LuFeO₃ orthoferrite, r2SCAN+U relaxed structure
functional: CAM-B3LYP
calculated direct gap E_g^dir: 6.78 eV
lab value: optical gap = 2.06 eV (taking the gap as direct, at an unstated temperature, from a Tauc plot of absorbance, on a powder)